[r²SCAN+rVV10] Ba₃H₃O (space group P3̄1m): volume = 22 A^3/atom
[r²SCAN] BeCO3 (space group Ama2): electronic dielectric permittivity ε_el (r2SCAN meta-GGA) = 2.38
[r²SCAN+U] weberite Mn₂O₇Sb₂: calculated density = 5.89 g/cm3, decomposition energy (negative if stable) = 21 meV per atom
[r²SCAN+D4] PtOF2 (space group P21/m): computed E_g (direct) = 2.03 eV
[HSE] Cs₂O₄Zn₃ (space group Ibam): magnetization M = 0.0 μ_B/atom
[HSEsol] CsHf₂LuO₆ (space group P3̄m1): computed E_gap = 4.1 eV
[r²SCAN+rVV10] W3Mo2Te6Cl6 (space group P31m): volume = 25 A^3/atom
[r²SCAN+U] NaTi2O4 (space group P1): maximum magnetic moment on an individual atom = 0.63 μ_B, saturation magnetic polarisation J_s = 0.13 T, min(E_non-FM) − E_FM = 4 meV per magnetic atom
[HSE] CoO₂Rb (space group Pna2₁): volume = 17 A^3/atom
[r²SCAN] TaW5B2H (space group Amm2): magnetization M = 0.0 μ_B/atom
[r²SCAN+D4] Br₂Se₃ (space group C2/m): volume = 35 A^3/atom
[GGA-PBE] ReMn2 (space group Fd-3m): calculated density = 13.70 g/cm3, decomposition energy (negative if stable) = -58 meV per atom, cohesive energy of the solid = 5.30 eV/atom, density of states at the Fermi level = 0.77 per eV per atom
[PBE0] C₂Li₂MgO₆ (space group P1̄): formation energy = -2.0 eV/atom
[r²SCAN+rVV10] AlSe (space group R3m): formation energy = -0.8 eV/atom
[r²SCAN] AgCFKO₃ (space group Ima2): magnetization M = 0.0 μ_B/atom
[r²SCAN] Tl2Pb7S10 (space group P-3m1): magnetization M = 0.0 μ_B/atom
[r²SCAN] ordered Li₂Ba₀.₅Sr₀.₅ (space group P6₃mc): magnetization M = 0.0 μ_B/atom
[r²SCAN+U] F₅MnRb (space group Immm): formation energy = -2.7 eV/atom
[r²SCAN+rVV10] MnRuCl6 (space group C2/c): maximum magnetic moment on an individual atom = 4.03 μ_B, saturation magnetic polarisation J_s = 0.19 T, min(E_non-FM) − E_FM = 2 meV per magnetic atom
[r²SCAN+rVV10] NbO₄Tl₃ (space group R3m): magnetization M = 0.0 μ_B/atom
[r²SCAN+rVV10] Cl₄Cs₂Sr (space group I4/mmm): volume = 38 A^3/atom
[GGA-PBEsol] half-Heusler NiSiTi, compare: structure: GGA-PBEsol atomic volume = 13.99 A^3/atom, PBEsol formation energy = -0.819 eV/atom; vs experiment: NiSiTi (Pnma): volume 13.19 Å³/atom (diffraction)
[r²SCAN+rVV10] ClIY (space group P2₁/m): maximum magnetic moment on an individual atom = 0.35 μ_B, saturation magnetic polarisation J_s = 0.00 T, min(E_non-FM) − E_FM = -1.8 meV per magnetic atom
[r²SCAN+U] Ba₆Co₆O₁₇ (space group Cm): magnetization M = 0.0 μ_B/atom
[r²SCAN] O₆Pb₂TcTi (space group Imma): maximum magnetic moment on an individual atom = 1.18 μ_B, saturation magnetic polarisation J_s = 0.17 T, absolute spin polarisation at the Fermi level = 83 %, min(E_non-FM) − E_FM = 40 meV per magnetic atom
[r²SCAN+rVV10] KORb (space group F4̄3m): computed E_g (direct) = 2.61 eV
[r²SCAN] rutile TiO2 (space group P42/mnm): rigidity modulus = 119.6 GPa, Young's modulus E = 307 GPa; vs experiment: shear modulus 108.1 GPa (rutile, isotropic polycrystalline average), Young's modulus 282 GPa (rutile, polycrystal, 298 K)
[r²SCAN+rVV10] Cs₂IrO₄Tl₂ (space group C2/m): maximum magnetic moment on an individual atom = 1.13 μ_B, saturation magnetic polarisation J_s = 0.00 T, min(E_non-FM) − E_FM = -25 meV per magnetic atom
[r²SCAN] CaLaMn2Ge4 (space group I-4m2): magnetization M = 0.0 μ_B/atom
[r²SCAN] KBaIr2Ge6 (space group Amm2): calculated density = 7.91 g/cm3, decomposition energy (negative if stable) = 57 meV per atom, cohesive energy of the solid = 4.40 eV/atom, density of states at the Fermi level = 0.44 per eV per atom
[r²SCAN+rVV10] Cs2BaS2 (space group Ibam): magnetization M = 0.0 μ_B/atom
[r²SCAN+rVV10] Al₂Cl₇Cu (space group Cc): magnetization M = 0.0 μ_B/atom